{"compound": "triclinic LiCdInTe2Se", "space_group": "P1", "method": "DFT-r2SCAN", "mean atomic volume [Å3/atom]": 31.5}
{"compound": "Cr3Si-type Ti3Pt", "experiment": "volume = 15.91 Å³/atom (diffraction)", "method": "rev-vdW-DF2", "mean atomic volume [Å3/atom]": 15.7}
{"compound": "tetragonal Zr2NbIn", "space_group": "P4/mmm", "method": "r²SCAN+D3(BJ)", "mean atomic volume [Å3/atom]": 20.9}
{"compound": "orthorhombic La2SnO5", "space_group": "Pbam", "method": "r²SCAN+rVV10", "mean atomic volume [Å3/atom]": 13.5}